Crystal & Space group & Case & Method & Remark & Result & experiment \\
\hline
tetragonal FeCo2Zn (110) surface & P4/mmm & 4.0 Å slab & GGA-PBE & - & mean distance to the nearest neighbour 2.412 Å; distance between the film's outermost nuclei 2.659 Å; shortest distance between two atoms 2.357 Å & - \\
orthorhombic NiCu3 & Pmmm & - & GGA-PBE & - & volume 12 Å³/atom & - \\
ilmenite magnesium titanate (11-20) surface & - & 10.2 Å slab & GGA-PBEsol & doubtful: it includes the strain energy of another functional's geometry & surface energy 1.5 J/m2 & - \\
rocksalt cadmium oxide & - & V_O^× defect, 32-atom simulation cell, Cd-rich chemical potentials & GGA-PBEsol & - & formation energy 0.6 eV & - \\
full-Heusler Ni2MnSn & - & Sb_Sn defect, 25% Sb substitution & r²SCAN & - & density of states within about 0.4 eV of the Fermi level 0.546 states/eV per atom; spin polarisation near the Fermi level -29.67 %; net spin moment of the cell 17.87 μB; largest spin moment on one atom 3.921 μB & - \\
hexagonal manganese antimonide (10-10) surface & - & 10.6 Å slab & GGA-PBE & - & work function 4.6 eV & - \\
monoclinic LaYGeI2 & P2/m & - & PBE+D3(BJ) & - & shear modulus (Hill average) 15.15 GPa; Young's modulus (Hill average) 38.01 GPa; highest zone-centre vibration of the computed cell 193.3 cm⁻¹; energy of mixing from La2GeI2 and Y2GeI2 in the R-3m structure 10.42 meV/atom; Poisson's ratio (Hill average) 0.254 & - \\
trigonal ordered In0.5Ga0.5N & P3m1 & V_In^× defect (site 2 of 2), 32-atom simulation cell, with respect to the elemental phases & GGA-PBEsol & - & formation energy 6.0 eV & - \\
TaMoSe4 & - & ultrathin sheet & PBEsol+SOC & doubtful: it includes the strain energy of another functional's geometry & formation energy -0.7 eV/atom & - \\
PbSnSe2 & - & sheet & GGA-PBE & doubtful & electron affinity 3.2 eV & - \\
WMo2ReS8 & Imm2 & - & rSCAN & doubtful: it includes the strain energy of another functional's geometry & formation energy -0.8 eV/atom & - \\
orthorhombic FeCoPtNi & Pmmm & Pd_Ni defect, 12.5% Pd substitution & DFT-LDA & - & density of states within about 0.4 eV of the Fermi level 0.913 states/eV per atom; spin polarisation near the Fermi level -38.06 %; net spin moment of the cell 43.64 μB; largest spin moment on one atom 2.886 μB & - \\
anatase-type zirconia & I41/amd & - & optB88-vdW & - & calculated smallest direct gap 3.997 eV & ZrO2 (monoclinic, P21/c): smallest direct gap 5.3 eV (electron energy loss spectroscopy) \\
trigonal Al2NP & P3m1 & Al_P^× defect, 36-atom simulation cell, with respect to the elemental phases & PBEsol+D3(BJ) & doubtful: it includes the strain energy of another functional's geometry & formation energy 3.4 eV & - \\
MoSSe & - & ultrathin sheet & GFN1-xTB (tight binding) & - & calculated widest gap near the Fermi level 1.234 eV; calculated gap between filled and empty levels 1.234 eV & - \\
hcp sodium & - & - & r2SCAN+D3(BJ) & - & density of states within about 0.2 eV of the Fermi level 0.445 states/eV per atom; mean Fermi velocity 11.02 10⁵ m/s & - \\